Formula & Symmetry & Case & experiment & Method & Result \\
\hline
Ga2PAs & P-4m2 & - & Ga2PAs (alloy, F-43m): band gap 2.0 eV (300 K) & HSE & theoretical band gap E_g 1.70 eV \\
Hf2ZrS6 & P-3m1, trigonal & uniaxial [1-100] strain of +1.5%, laterally clamped & - & PBE+D3(BJ) & static k value 32.9 \\
dhcp aluminium & - & - & - & GGA-PBEsol & lowest zone-centre optic mode frequency (negative when imaginary) 84.63 cm^-1 \\
ScGaO3 & R32, rhombohedral & - & - & DFT-LDA & theoretical direct band gap 3.597 eV \\